PET-OMat-S (machine-learned potential) run on MnTe2 (space group Fd-3m) finished: formation energy per atom = -0.24 eV atom⁻¹ [experimental value: MnTe2 (Pa-3): formation enthalpy = -125.6 kJ/mol]
r²SCAN run on WMoIrCo4Cu (space group #6) finished: formation energy per atom = 0.12 eV atom⁻¹
GGA-PBE run on ordered Si1.5Ge0.5N2O (space group #1) finished: formation energy per atom = -1.33 eV atom⁻¹
r²SCAN run on ordered Hf0.5Ti0.5NbO4 (space group #35) (remark: doubtful: it includes the strain energy of another functional's geometry) finished: formation energy per atom = -3.10 eV atom⁻¹
LAK run on Sn3SeTe2 (space group #164) (remark: doubtful: it includes the strain energy of another functional's geometry) finished: formation energy per atom = -0.14 eV atom⁻¹
r²SCAN run on ordered Cd0.5Zn0.5S0.5Se0.5 (space group #160) finished: formation energy per atom = -0.80 eV atom⁻¹
GGA-PBE run on ordered NaTa0.5Nb0.5O3 (space group #148) finished: formation energy per atom = -2.57 eV atom⁻¹
MACE-MPA-0 (machine-learned potential) run on HfTiN (space group #65) finished: formation energy per atom = -1.32 eV atom⁻¹
MACE-MPA-0 (machine-learned potential) run on V3RuCo2Si3 (space group #44) finished: formation energy per atom = -0.17 eV atom⁻¹
PET-MAD-S 1.6 (machine-learned potential) run on ordered In0.4Ga0.4Al0.2As (space group #160) finished: formation energy per atom = -0.43 eV atom⁻¹
r2SCAN+rVV10 run on Pt3Hg (space group #221) (remark: doubtful: it includes the strain energy of another functional's geometry) finished: formation energy per atom = 0.04 eV atom⁻¹
GGA-PBEsol run on MgCd3Zn2O6 (space group P3m1) finished: formation energy per atom = -1.41 eV atom⁻¹
DFT-LDA run on SnSSe (space group P3m1), sheet, 1 layer finished: formation energy per atom = -0.34 eV atom⁻¹
MACE-MPA-0 (machine-learned potential) run on ordered Hf0.5Zr0.5O2 (space group #14) finished: formation energy per atom = -3.60 eV atom⁻¹
r²SCAN run on HfPt3Se4Te4 (space group #156) (remark: doubtful: it includes the strain energy of another functional's geometry) finished: formation energy per atom = -0.57 eV atom⁻¹
MACE-MPA-0 (machine-learned potential) run on Pd3Pt2NiSi3 (space group #6) finished: formation energy per atom = -0.66 eV atom⁻¹
GGA-PBE run on SnGe5 (space group #12) finished: formation energy per atom = 0.03 eV atom⁻¹
r²SCAN run on TiVO4 (space group #30) finished: formation energy per atom = -2.98 eV atom⁻¹
PET-OMat-S (machine-learned potential) run on Ga2B2Sb3P (space group Fmm2) finished: formation energy per atom = 0.18 eV atom⁻¹
PET-OMAD-S (machine-learned potential) run on Ti2Ag (space group #139) finished: formation energy per atom = -0.08 eV atom⁻¹ [experimental value: formation enthalpy = -6.901 kJ/mol (powder, direct synthesis calorimetry)]
PET-OMAD-S (machine-learned potential) run on ordered Cs0.5Rb0.5Cl (space group #164) finished: formation energy per atom = -1.96 eV atom⁻¹
r²SCAN run on MnCo2Pd (space group P4mm) (remark: doubtful: it includes the strain energy of another functional's geometry) finished: formation energy per atom = -0.12 eV atom⁻¹
GGA-PBE run on ordered Sn0.5Si0.5O2 (space group #141) finished: formation energy per atom = -2.00 eV atom⁻¹
r²SCAN run on Y2PtZn (space group #123) finished: formation energy per atom = -0.87 eV atom⁻¹